Simulation summary

With PBEsol, we obtain for HgMnSSe (P3m1) (at 0.5 GPa) a volume of 24.7 Å³/atom. Calculations on Ti₂LaKO₆ (I4̄2m) (-1% uniaxial strain along [001]) with PBEsol yield a volume of 11.7 Å³/atom. Calculations on ordered Hf₀.₅Zr₀.₅O₂ (P4̄m2) (-3% biaxial strain in the (001) plane) with RPBE yield a volume of 11.2 Å³/atom. With PBE, we obtain for ordered SnGe₀.₅Si₁.₅N₄ (Pm) a volume of 12.6 Å³/atom. Calculations on HfTi2VO8 (P2) with LDA yield a volume of 11.5 Å³/atom. With GFN1-xTB (tight binding), we obtain for Mo3WS5Se3 (P3m1) (-1.6% biaxial strain in the (0001) plane) (remark: doubtful: it relaxed to a cell whose proportions differ from the given one's by over 8%) a volume of 17.7 Å³/atom. Calculations on high quartz (SiO₂) (+2% biaxial strain in the (0001) plane) with Tersoff (force field) yield a volume of 14.5 Å³/atom. Experimentally, unstrained SiO2 (P6222) has a volume of 13.23 Å³/atom (diffraction). Calculations on TaGeSi (P3₂12) with r2SCAN yield a volume of 15.2 Å³/atom. Calculations on Zr2Mo5CrN8 (P2/m) (+3.6% biaxial strain in the (001) plane) with PET-OMat-S (machine-learned potential) yield a volume of 10.9 Å³/atom. Calculations on ordered ZnSn₀.₅Ge₀.₅O₃ (R3) (+3% biaxial strain in the (0001) plane) with r2SCAN yield a volume of 10.7 Å³/atom. Calculations on MoW₂TaN₄ (P3m1) (+2.4% biaxial strain in the (0001) plane) with PET-OMAD-S (machine-learned potential) yield a volume of 12.2 Å³/atom. Calculations on TaN (P63/mmc) (-1.5% biaxial strain in the (0001) plane) with optB88-vdW yield a volume of 10.5 Å³/atom. Experimentally, unstrained TaN (P63/mmc) has a volume of 9.89 Å³/atom (diffraction).